DFT results

With GGA-PBEsol, we obtain for In3GaN3As (Pm, #6) (uniaxial strain ε = -3.6% along [100]) a calculated band gap of 0.00 eV.
Calculations on Ta4WTiC6 (C2/m) (-2.4% biaxial strain in the (100) plane) with GGA-PBE yield a calculated band gap of 0.00 eV.
With GGA-PBEsol, we obtain for Co3Pt2Pd (P4/mmm) (+1.6% uniaxial strain along [110]) a calculated band gap of 0.00 eV.
With vdW-DF, we obtain for K2TaNbO6 (Fm-3m) (-0.8% biaxial strain in the (001) plane) a calculated band gap of 1.79 eV. When unstrained KTa0.5Nb0.5O3 (alloy) is measured, the band gap is 3.6 eV.
With GGA-PBE, we obtain for CoAuAg2 (Pmm2) (no spin) a calculated band gap of 0.00 eV.
With GW (G0W0 from PBE), we obtain for cubic CsPbBr3 a calculated band gap of 2.58 eV.
With HSE06@PBE, we obtain for Li2O (Fm-3m) (at 6 GPa) a calculated band gap of 6.81 eV. Experiment gives Li2O (Fm-3m) at ambient pressure a band gap of 8.0 eV (single crystal).
With GGA-PBE, we obtain for InAlPAs (Pm, #6) (keeping the InGaPAs lattice) a calculated band gap of 1.09 eV.
Calculations on WMoN2 (P3m1) (+1.5% biaxial strain in the (0001) plane, other dimensions held) with GGA-PBEsol yield a calculated band gap of 0.00 eV.
With AM05, we obtain for Y2GaAlN4 (Cmmm, #65) a calculated band gap of 0.61 eV.
Calculations on MgLu2S4 (I-42d, #122) with GGA-PBEsol (remark: doubtful) yield a calculated band gap of 2.30 eV.
With GLLB-SC, we obtain for KLiO8I2 (R-3m) (at 2.5 GPa) a calculated band gap of 4.51 eV.
With HSEsol, we obtain for SbGaAs2 (P-4m2, #115) a calculated band gap of 0.00 eV.
Calculations on Ge2Si (C2/m) (at 8 GPa) with GW (G0W0 from PBEsol) yield a calculated band gap of 0.85 eV.
Calculations on monoclinic ZrO2 (P21/c) (+0.8% biaxial strain in the (010) plane) with PBE0@PBE yield a calculated band gap of 6.36 eV. In the lab, unstrained ZrO2 (P21/c) shows a band gap of 5.3 eV.
Calculations on Sr3Ti2RuO9 (P4/mmm, #123) with HSE yield a calculated band gap of 0.00 eV.
With GGA-PBEsol, we obtain for Sn2Si3Ge5 (I-4m2, #119) (-1.2% (001) biaxial strain) (remark: doubtful: the gap is so narrow that the bands may be crossed or inverted) a calculated band gap of 0.08 eV.
With LDA, we obtain for Ba2CaWO6 (Fm-3m) (-0.8% biaxial strain in the (001) plane) a calculated band gap of 2.73 eV. When unstrained Ba2CaWO6 (I4/m) is measured, the optical gap is 3.6 eV (at room temperature, from the onset of optical absorption).
Calculations on CrPbO4 (Cmmm, #65) (+1% (001) biaxial strain) with LAK yield a calculated band gap of 0.00 eV. As measured, unstrained CrPbO4 (P21/c) has a band gap of 2.3 eV.
Calculations on LiLaBi2 (P4/nmm, #129) with PW91 yield a calculated band gap of 0.00 eV.
Calculations on Fe2IrPd (P4/mmm, #123) ((001) plane strained biaxially by +1.6%, remaining dimensions unchanged) with r²SCAN yield a calculated band gap of 0.00 eV.
Calculations on YNbO4 (P21, #4) (uniaxial strain ε = +2.25% along [001]) with r²SCAN yield a calculated band gap of 3.19 eV. Measurements on unstrained YNbO4 (monoclinic fergusonite, C2/c) find a band gap of 4.55 eV (powder, UV-vis diffuse reflectance).
Calculations on Na4TeO5 (P-1, #2) with GGA-PBEsol yield a calculated band gap of 2.10 eV.
With revPBE, we obtain for BeCd2ZnSe4 (Pm, #6) (+0.75% (100) biaxial strain) a calculated band gap of 1.10 eV.